According to PBE, ScBiO3 [I4/mcm] has a mean atomic volume of 15.6 A^3/atom. Experimentally, ScBiO3 (C2) has a volume of 13.73 Å³/atom (diffraction).
According to PBE, Al3NP2 [I-4m2] has a mean atomic volume of 16.8 A^3/atom.
At the PBE+U level, LiAgFe2O4 [Imma] shows a mean atomic volume of 10.9 A^3/atom.
At the SCAN level, cubic Li3Bi [Fm-3m] shows a mean atomic volume of 18.9 A^3/atom.
At the optB88-vdW level, WTe2 [R3m] shows a mean atomic volume of 27.4 A^3/atom.
According to PBE, InTe [Fm-3m] (at 2 GPa) has a mean atomic volume of 29.7 A^3/atom. When InTe (Fm-3m) at ambient pressure is measured, the volume is 29.22 Å³/atom (diffraction).
According to CHGNet 0.3.0 (machine-learned potential), Ga4Sb3P [P-43m] has a mean atomic volume of 27.0 A^3/atom.
At the GFN1-xTB (tight binding) level, InGa2AlP4 [Pm] shows a mean atomic volume of 22.9 A^3/atom.
According to PBEsol, α-quartz SiO2 [P3_121] (-3% biaxial strain in the (0001) plane) has a mean atomic volume of 12.1 A^3/atom. When unstrained SiO2 (P3221) is measured, the volume is 12.58 Å³/atom (298 K, diffraction).
According to PBE, PtAu3Bi2Sn2 [P3m1] (at 2 GPa) has a mean atomic volume of 24.0 A^3/atom.
According to LDA, PtAg2Cu3 [P4mm] has a mean atomic volume of 13.3 A^3/atom.
According to PBE+D3(BJ), Li2PNbS6 [R3] (+1% uniaxial strain along [1-100]) has a mean atomic volume of 19.6 A^3/atom.
According to PBE, calcite-type MgCO3 (+1.5% biaxial strain in the (11-20) plane) has a mean atomic volume of 9.8 A^3/atom. When unstrained MgCO3 (R-3c) is measured, the volume is 9.31 Å³/atom (diffraction).
According to r2SCAN, Sr2HfTiO6 [Pmm2] has a mean atomic volume of 13.1 A^3/atom.
According to PBE, BaCu2O2 [I4_1/amd] (-3% biaxial strain in the (100) plane) has a mean atomic volume of 16.6 A^3/atom. As measured, unstrained BaCu2O2 (I41/amd) has a volume of 16.48 Å³/atom (diffraction).
According to MACE-MPA-0+D3(BJ) (machine-learned potential), tetragonal PbTiO3 [P4mm] (at 4 GPa) has a mean atomic volume of 12.3 A^3/atom. Measurements on PbTiO3 (P4mm) at ambient pressure find a volume of 12.63 Å³/atom (diffraction).
According to PBE, AlB2N3 [Cmc21] has a mean atomic volume of 7.3 A^3/atom.
According to PBEsol, pyrite-type CdS2 (+2% uniaxial strain along [111]) has a mean atomic volume of 20.8 A^3/atom.
According to PET-OMat-S (machine-learned potential), HfW [Cmmm] has a mean atomic volume of 18.4 A^3/atom.
According to rigid-ion Morse (force field), Sc2O3 [C2/m] has a mean atomic volume of 12.2 A^3/atom. In experiments on Sc2O3 (Ia-3), the volume is 11.92 Å³/atom (diffraction).
According to PBE, HfZrO4 [P-4m2] (+1.6% biaxial strain in the (001) plane) has a mean atomic volume of 11.6 A^3/atom.
According to PBE+D3(BJ), Sn3S2Se4 [C2/m] has a mean atomic volume of 24.5 A^3/atom.
At the PET-OMat-S (machine-learned potential) level, CdSnAs2 [R-3m] shows a mean atomic volume of 23.5 A^3/atom.
At the r2SCAN level, Ni3Au3Sn2 [R-3m] (-0.75% biaxial strain in the (11-20) plane) shows a mean atomic volume of 16.2 A^3/atom.